Within r2SCAN+U, Mn₃Fe₂Ge₃O₁₂ garnet is found to have a highest phonon frequency of 835 cm-1, a mean phonon frequency of 359 cm-1, a Debye temperature of the mean phonon frequency of 690 K, a widest phonon gap of 122 cm-1, a zero point energy of 66.8 meV/atom and an isochoric specific heat at 298 K of 0.554 J/(g K). Within r2SCAN+rVV10, BaYAuTe3 in P21/m is found to have a highest phonon frequency of 192 cm-1, a highest longitudinal phonon frequency at gamma of 192 cm-1, a mean phonon frequency of 92 cm-1, a Debye temperature of the mean phonon frequency of 176 K, a widest phonon gap of 0 cm-1 and a zero point energy of 17.0 meV/atom. trigonal Ag5 Mg1 O6 Sb1 in P3̄1c was studied in r²SCAN, where its highest phonon frequency equals 654 cm-1, its mean phonon frequency equals 280 cm-1, its Debye temperature of the mean phonon frequency equals 537 K, its widest phonon gap equals 17 cm-1, its zero point energy equals 52.0 meV/atom and its isochoric specific heat at 298 K equals 0.345 J/(g K). InWO2 in C2/m was studied in r2SCAN+U (remark: may be too low, without LO-TO splitting), where its highest phonon frequency equals 511 cm-1. Within r²SCAN, cubic Mg6 Mn1 Se8 in Fm3̄m (remark: may be too low, without LO-TO splitting) is found to have a highest phonon frequency of 337 cm-1. Within r²SCAN, α-NbPd₃ is found to have a highest phonon frequency of 223 cm-1, a mean phonon frequency of 150 cm-1, a Debye temperature of the mean phonon frequency of 287 K, a widest phonon gap of 0 cm-1, a zero point energy of 27.8 meV/atom and an isochoric specific heat at 298 K of 0.231 J/(g K). rhombohedral S2 Tb1 Tl1 in R3̄m was studied in r2SCAN+rVV10, where its highest phonon frequency equals 289 cm-1, its highest longitudinal phonon frequency at gamma equals 289 cm-1, its mean phonon frequency equals 145 cm-1, its Debye temperature of the mean phonon frequency equals 279 K, its widest phonon gap equals 34 cm-1 and its zero point energy equals 27.0 meV/atom. Within r²SCAN, orthorhombic Ba2 N5 Nb1 W1 in Cmc2₁ is found to have a highest phonon frequency of 951 cm-1, a highest longitudinal phonon frequency at gamma of 951 cm-1, a mean phonon frequency of 338 cm-1, a Debye temperature of the mean phonon frequency of 649 K, a widest phonon gap of 43 cm-1 and a zero point energy of 62.9 meV/atom. CdC2O4 in P21/c was studied in r²SCAN, where its highest phonon frequency equals 1741 cm-1, its highest longitudinal phonon frequency at gamma equals 1741 cm-1, its mean phonon frequency equals 588 cm-1, its Debye temperature of the mean phonon frequency equals 1128 K, its widest phonon gap equals 421 cm-1 and its zero point energy equals 109.4 meV/atom. monoclinic K1 La2 Nb1 O6 in C2/m was studied in r²SCAN, where its highest phonon frequency equals 838 cm-1, its highest longitudinal phonon frequency at gamma equals 838 cm-1, its mean phonon frequency equals 303 cm-1, its Debye temperature of the mean phonon frequency equals 581 K, its widest phonon gap equals 57 cm-1 and its zero point energy equals 56.3 meV/atom. Within r2SCAN+rVV10, monoclinic Cl6 Pb2 Pd1 in P2₁/c is found to have a highest phonon frequency of 332 cm-1, a highest longitudinal phonon frequency at gamma of 332 cm-1, a mean phonon frequency of 140 cm-1, a Debye temperature of the mean phonon frequency of 268 K, a widest phonon gap of 23 cm-1 and a zero point energy of 26.0 meV/atom. orthorhombic Pd1 Y3 in Pnma was studied in r²SCAN, where its highest phonon frequency equals 168 cm-1, its mean phonon frequency equals 108 cm-1, its Debye temperature of the mean phonon frequency equals 208 K, its widest phonon gap equals 0 cm-1, its zero point energy equals 20.1 meV/atom and its isochoric specific heat at 298 K equals 0.261 J/(g K). As measured, Pd1 Y3 (Pnma) has a Debye temperature of 194 K (polycrystal, calorimetric, T³ term of low-temperature heat capacity). cubic ordered Ga₀.₂₅Al₀.₇₅P in P4̄3m was studied in r²SCAN, where its highest phonon frequency equals 488 cm-1, its highest longitudinal phonon frequency at gamma equals 488 cm-1, its mean phonon frequency equals 294 cm-1, its Debye temperature of the mean phonon frequency equals 564 K, its widest phonon gap equals 14 cm-1 and its zero point energy equals 54.7 meV/atom. Sn3Sb2Se6 in P-3 was studied in r2SCAN+rVV10 (remark: has imaginary modes; may be too low, without LO-TO splitting), where its highest phonon frequency equals 215 cm-1. tetragonal Hg1 O2 Rb2 in I4/mmm was studied in r²SCAN, where its highest phonon frequency equals 689 cm-1, its highest longitudinal phonon frequency at gamma equals 689 cm-1, its mean phonon frequency equals 182 cm-1, its Debye temperature of the mean phonon frequency equals 348 K, its widest phonon gap equals 322 cm-1 and its zero point energy equals 33.8 meV/atom. Within r2SCAN+U, infinite-layer SrFeO₂ in P4/mmm is found to have a highest phonon frequency of 651 cm-1, a highest longitudinal phonon frequency at gamma of 622 cm-1, a mean phonon frequency of 266 cm-1, a Debye temperature of the mean phonon frequency of 511 K, a widest phonon gap of 0 cm-1 and a zero point energy of 49.5 meV/atom. wadeite-type potassium tetrasilicate was studied in r²SCAN, where its highest phonon frequency equals 1205 cm-1, its mean phonon frequency equals 491 cm-1, its Debye temperature of the mean phonon frequency equals 942 K, its widest phonon gap equals 149 cm-1, its zero point energy equals 91.3 meV/atom and its isochoric specific heat at 298 K equals 0.723 J/(g K). Within r²SCAN, tetragonal Ba9 Ge4 O1 in I4/m is found to have a highest phonon frequency of 266 cm-1, a highest longitudinal phonon frequency at gamma of 238 cm-1, a mean phonon frequency of 90 cm-1, a Debye temperature of the mean phonon frequency of 172 K, a widest phonon gap of 34 cm-1 and a zero point energy of 16.7 meV/atom. Within r²SCAN, LaPtO3 in Pbcm (remark: may be too low, without LO-TO splitting) is found to have a highest phonon frequency of 674 cm-1. hexagonal palladium dioxide in P6₃mc was studied in r2SCAN+rVV10, where its highest phonon frequency equals 639 cm-1, its highest longitudinal phonon frequency at gamma equals 639 cm-1, its mean phonon frequency equals 424 cm-1, its Debye temperature of the mean phonon frequency equals 814 K, its widest phonon gap equals 73 cm-1 and its zero point energy equals 78.9 meV/atom. trigonal Ga1 Ge1 H1 Sr1 in P3m1 was studied in r²SCAN, where its highest phonon frequency equals 1310 cm-1, its highest longitudinal phonon frequency at gamma equals 1294 cm-1, its mean phonon frequency equals 354 cm-1, its Debye temperature of the mean phonon frequency equals 680 K, its widest phonon gap equals 583 cm-1 and its zero point energy equals 65.9 meV/atom. triclinic Ca2 O10 Si2 Sn1 Ti1 in P1̄ was studied in r²SCAN, where its highest phonon frequency equals 1026 cm-1, its highest longitudinal phonon frequency at gamma equals 1020 cm-1, its mean phonon frequency equals 432 cm-1, its Debye temperature of the mean phonon frequency equals 828 K, its widest phonon gap equals 88 cm-1 and its zero point energy equals 80.3 meV/atom. Within r²SCAN, hexagonal Fe1 Ga1 Nd3 S7 in P6₃ is found to have a highest phonon frequency of 391 cm-1, a highest longitudinal phonon frequency at gamma of 391 cm-1, a mean phonon frequency of 190 cm-1, a Debye temperature of the mean phonon frequency of 365 K, a widest phonon gap of 34 cm-1 and a zero point energy of 35.4 meV/atom. Within r2SCAN+rVV10, orthorhombic As1 B1 Ba3 S7 in Pnma is found to have a highest phonon frequency of 864 cm-1, a mean phonon frequency of 220 cm-1, a Debye temperature of the mean phonon frequency of 423 K, a widest phonon gap of 347 cm-1, a zero point energy of 41.0 meV/atom and an isochoric specific heat at 298 K of 0.365 J/(g K). cubic yttrium carbonate in I2₁3 was studied in r²SCAN, where its highest phonon frequency equals 1610 cm-1, its highest longitudinal phonon frequency at gamma equals 1592 cm-1, its mean phonon frequency equals 578 cm-1, its Debye temperature of the mean phonon frequency equals 1109 K, its widest phonon gap equals 339 cm-1 and its zero point energy equals 107.5 meV/atom. rhombohedral B7 F1 Mn3 O13 in R3c was studied in r2SCAN+U, where its highest phonon frequency equals 1414 cm-1, its highest longitudinal phonon frequency at gamma equals 1414 cm-1, its mean phonon frequency equals 613 cm-1, its Debye temperature of the mean phonon frequency equals 1176 K, its widest phonon gap equals 170 cm-1 and its zero point energy equals 114.0 meV/atom. rhombohedral Cd1 Ga1 S1 Sb1 in R3m was studied in r2SCAN+rVV10, where its highest phonon frequency equals 344 cm-1, its highest longitudinal phonon frequency at gamma equals 344 cm-1, its mean phonon frequency equals 160 cm-1, its Debye temperature of the mean phonon frequency equals 307 K, its widest phonon gap equals 39 cm-1 and its zero point energy equals 29.8 meV/atom. distorted-rutile niobium dioxide in I4₁/a was studied in r²SCAN, where its highest phonon frequency equals 778 cm-1, its mean phonon frequency equals 361 cm-1, its Debye temperature of the mean phonon frequency equals 692 K, its widest phonon gap equals 74 cm-1, its zero point energy equals 67.1 meV/atom and its isochoric specific heat at 298 K equals 0.458 J/(g K). Experiment gives it a Debye temperature of 597 K (from elastic constants, from low-temperature ultrasonic elastic constants). orthorhombic Ac1 Al3 O7 Sr1 in Cmm2 was studied in r²SCAN, where its highest phonon frequency equals 943 cm-1, its highest longitudinal phonon frequency at gamma equals 943 cm-1, its mean phonon frequency equals 406 cm-1, its Debye temperature of the mean phonon frequency equals 778 K, its widest phonon gap equals 66 cm-1 and its zero point energy equals 75.4 meV/atom. D03 FeCo₃ was studied in r²SCAN, where its highest phonon frequency equals 302 cm-1, its mean phonon frequency equals 212 cm-1, its Debye temperature of the mean phonon frequency equals 406 K, its widest phonon gap equals 0 cm-1, its zero point energy equals 39.4 meV/atom and its isochoric specific heat at 298 K equals 0.392 J/(g K). Within r2SCAN+rVV10, orthorhombic As2 In1 K2 Li1 in Cmce is found to have a highest phonon frequency of 326 cm-1, a mean phonon frequency of 150 cm-1, a Debye temperature of the mean phonon frequency of 288 K, a widest phonon gap of 48 cm-1, a zero point energy of 27.9 meV/atom and an isochoric specific heat at 298 K of 0.406 J/(g K). Within r²SCAN, monoclinic O6 Pd2 Sr3 in C2/c is found to have a highest phonon frequency of 617 cm-1, a highest longitudinal phonon frequency at gamma of 617 cm-1, a mean phonon frequency of 300 cm-1, a Debye temperature of the mean phonon frequency of 576 K, a widest phonon gap of 19 cm-1 and a zero point energy of 55.8 meV/atom.